| crystal | symmetry | case | theory | mean atomic volume [A^3/atom] | experiment |
|---|---|---|---|---|---|
| GdSc0.875Al0.125O3 | Pnma | random alloy | r2SCAN meta-GGA | 12.3 | - |
| AgInS1.5Te0.5 | I-42d | random alloy | r²SCAN+rVV10 | 26.2 | - |
| thortveitite-type In2Ge2O7 | - | - | r2SCAN meta-GGA | 13.0 | volume = 12.73 Å³/atom (300 K, diffraction) |
| GaSeCl | Pmn2_1 | - | r²SCAN+rVV10 | 25.6 | - |